With LC-ωPBE+SOC, we obtain for In2Al5Sb4As3 in R3m (under 2 GPa) a volume of 26 Å^3/atom.
When HfO2 (Pbca) is measured, the volume is 11.04 Å³/atom (diffraction). With DFT-r2SCAN, we obtain for OI-HfO2 a volume of 11 Å^3/atom.
Calculations on Nb2Pt3Zn intermetallic in P4/mmm with DFT-HSE06 yield a volume of 15 Å^3/atom.
With DFT-r2SCAN, we obtain for the vanadium palladium gold sulfide V2PdAuS4 in P-3m1 a volume of 16 Å^3/atom.